{"compound": "Mg2Sn5ZnO8", "space_group": "P4mm", "method": "rev-vdW-DF2", "remark": "doubtful", "conduction-band effective mass [m₀]": 0.48}
{"compound": "Cd2Hg5S4Se3", "space_group": "R3m", "method": "PET-OMat-S (machine-learned potential)", "remark": "without LO-TO splitting", "highest optical phonon frequency at Γ [cm^-1]": 258}
{"compound": "InNiF6", "space_group": "R-3", "system": "spins ferromagnetic", "method": "HSE06 hybrid DFT", "largest atomic spin magnetic moment [μB]": 0.881}
{"compound": "Y3Ir3Sn", "space_group": "Cmcm", "method": "MACE-MPA-0 (machine-learned potential)", "B0 [GPa]": 109}
{"compound": "Sr2FeIr4Ge3", "space_group": "P-4m2", "method": "r2SCAN meta-GGA", "cell volume per atom [Å³ per atom]": 19}
{"compound": "BaAl2Hf2O8", "space_group": "P-3", "method": "GGA-PBEsol", "remark": "doubtful: two programs disagree under PBEsol", "ΔEf [eV per atom]": -3.2}
{"compound": "LiIn2S3I", "space_group": "Cm", "method": "GGA-PBEsol", "remark": "doubtful", "hole effective mass (harmonic mean over directions) [m₀]": 0.893}
{"compound": "bismuth chromite (BiCrO3)", "space_group": "R3c", "method": "PET-OMat-S (machine-learned potential)", "remark": "not the ground state", "cell volume per atom [Å³ per atom]": 13, "experiment": "BiCrO3 (C2/c): volume = 11.79 Å³/atom (130 K, diffraction)"}
{"compound": "HfVBr6", "space_group": "P-31m", "system": "parallel (FM) spin order", "method": "DFT-LDA", "cell volume per atom [Å³ per atom]": 26}
{"compound": "LaCu5", "space_group": "F-43m", "method": "HSE06 hybrid DFT", "D(E) averaged from about 0.2 eV below to about 0.2 eV above EF [states/eV per atom]": 0.375, "polycrystalline shear modulus in the Voigt-Reuss-Hill approximation [GPa]": 22.28, "E_Hill [GPa]": 61.68, "single-crystal elastic constant C11 [GPa]": 125.3, "single-crystal elastic constant C12 [GPa]": 70.62, "single-crystal elastic constant C44 [GPa]": 19.43}
{"compound": "Sc2CuAlO5", "space_group": "P3m1", "method": "SevenNet-l3i5 (machine-learned potential)", "remark": "doubtful: it includes the strain energy of another functional's geometry", "ΔEf [eV per atom]": -2.5}
{"compound": "Ni3Cu5", "space_group": "P4mm", "method": "PBEsol+SOC", "D(E) averaged from about 0.2 eV below to about 0.2 eV above EF [states/eV per atom]": 0.921}
{"compound": "RhPdAs", "space_group": "P4/nmm", "system": "+1.6% uniaxial strain along [100], other dimensions held", "method": "TASK", "theoretical band gap [eV]": 0.0}
{"compound": "CIN", "space_group": "Pmmn", "method": "HSE06+D3", "theoretical band gap [eV]": 5.4}
{"compound": "Au4Ni", "space_group": "I4/mmm", "method": "WC", "theoretical band gap [eV]": 0.0}
{"compound": "Co5Al3", "space_group": "P3m1", "method": "EAM (force field)", "remark": "doubtful: it relaxed to a cell whose proportions differ from the given one's by over 8%", "single-crystal elastic constant C44 [GPa]": 38.63, "νH": 0.334, "polycrystalline longitudinal elastic wave velocity vl [km/s]": 5.121, "polycrystalline shear wave velocity [km/s]": 2.558, "elastic Debye temperature θD [K]": 364.4}